First-principles data

Compound  Space group  System  Method  Remark  Result  measured
NaCrSe2  R3m, No. 160  Cl_{Se} defect (site 2 of 2), substituted fraction x = 1/14  DFT-PBEsol  -  total spin magnetic moment of the cell 22 Bohr magnetons; largest single-site spin moment (m_max) 3.099 Bohr magnetons  -
Rb2HfF6  P-3m1, No. 164  (11-20)-oriented surface, 6.1 Å thick  DFT-PBEsol  -  calculated VBM–CBM gap 6.3 eV  -
HfNbNiSi2  C2/m, No. 12  (010)-oriented surface, 3.8 Å thick  hybrid DFT (HSE06)  doubtful: it includes the strain energy of another functional's geometry  surface energy 2.5 J/m²  -
Bi3SbSeTe5  Cm  neutral Bi vacancy (site 2 of 3), 30-atom cell  DFT (LDA)  -  calculated widest band gap in the vicinity of the Fermi level 0.395 eV; calculated highest occupied to lowest unoccupied eigenvalue gap 0.000 eV  -
CsBH4  F-43m, No. 216  (001)-oriented surface, 7.2 Å thick  DFT (LDA)  doubtful: it includes the strain energy of another functional's geometry  surface energy 0.1 J/m²  -
Fr2AgBiCl6  Fm-3m  neutral Cl vacancy, 30-atom cell, from the pure elements  r2SCAN+D4  doubtful: it includes the strain energy of another functional's geometry  formation energy E_f 3.2 eV  -
LaCrAs2  -  (11-20)-oriented film, approximately 8 Å thick, indexed in the ordered unit cell, with Y on the outermost La sites  hybrid DFT (HSE06)  -  calculated VBM–CBM gap 0.0 eV  -
WTiO4  I-4m2, No. 119  F_{O} defect (next to 2 Ti and 1 W), 12.5% F substitution  r2SCAN+SOC  -  density of states within about 0.4 eV of the Fermi energy 0.185 states/eV per atom  -
W2RuSe4  P-1, No. 2  Br_{Se} defect (site 3 of 4), substituted fraction x = 1/16  DFT-PBEsol  -  substitution energy E_sub 0.5 eV  -
InGa4NAs4  R3m, No. 160  neutral V_{Ga} defect (site 1 of 4), calculated in a cell of 40 atoms  SCAN+rVV10  doubtful: the moment doesn't fit the electron count, so bands are partly filled on this k-mesh  total spin magnetic moment of the cell 0.778 Bohr magnetons; largest single-site spin moment (m_max) 0.157 Bohr magnetons  -
SiP  P-3m1  neutral Si vacancy, 36-atom cell  HSE06+D3(BJ)  -  calculated widest band gap in the vicinity of the Fermi level 0.825 eV; calculated highest occupied to lowest unoccupied eigenvalue gap 0.000 eV  undoped SiP (Cmc21): band gap = 1.71 eV
Sr4RhAg  -  (010) film, about 14 Å thick (on the ordered crystal's own axes), with La for the outermost Sr  vdW-DF-C09  -  density of states within about 0.2 eV of the Fermi energy 0.808 states/eV per atom  -
Sn2GeSi9  P3m1, No. 156  neutral V_{Sn} defect (next to 3 Ge and 1 Si), calculated in a cell of 48 atoms  hybrid DFT (HSE06)  -  density of states within about 0.4 eV of the Fermi energy 0.145 states/eV per atom  -
Co2Al5  P63/mmc, No. 194  vanadium replacing aluminum (next to 6 Al and 6 Co), substituted fraction x = 1/20  SevenNet-0 (machine-learned potential)  -  substitution energy E_sub 0.4 eV  -
ordered W0.5Mo0.5Ge2  P4/mmm, No. 123  (110)-oriented surface, 7.0 Å thick  PET-OMAD-S (machine-learned potential)  -  surface energy 1.7 J/m²  -
KYTe2  R-3m, No. 166  (10-10)-oriented surface, 12.8 Å thick  DFT (LDA)  doubtful: it includes the strain energy of another functional's geometry  surface energy 1.0 J/m²  -
Ir8Al  I4/mmm  (001) surface, 7.7 Å film  DFT-PBEsol  -  density of states within about 0.2 eV of the Fermi energy 1.224 states/eV per atom  -
tetragonal Pt2Si  -  -  HSEsol  -  density of states within about 0.4 eV of the Fermi energy 0.206 states/eV per atom  -
KIBr2  R-3m, No. 166  (10-10)-oriented surface, 9.1 Å thick  HISS  -  IP 7.2 eV  -
Y5NiSe4  I4/m, No. 87  Br_{Se} defect, substituted fraction x = 1/12  DFT-PBEsol  -  substitution energy E_sub 1.0 eV  -
La2AgCu  Pmn21, No. 31  -  DFT-PBEsol  -  mean atomic volume 26 A^3/atom  -
CaTi2WO8  C2/m  (010) surface, 9.6 Å film  DFT (r2SCAN)  -  electron affinity 5.1 eV  -
LaY4Al2  R-3m, No. 166  (10-11)-oriented surface, 13.5 Å thick  DFT-PBEsol  -  density of states within about 0.2 eV of the Fermi energy 1.477 states/eV per atom  -
LaIn2BiSe4  P2/m, No. 10  neutral V_{Se} defect (next to 2 Bi, 3 In and 1 La), 32-atom cell, chemical potentials of the pure elements  PET-OMat-S (machine-learned potential)  -  formation energy E_f 2.1 eV  -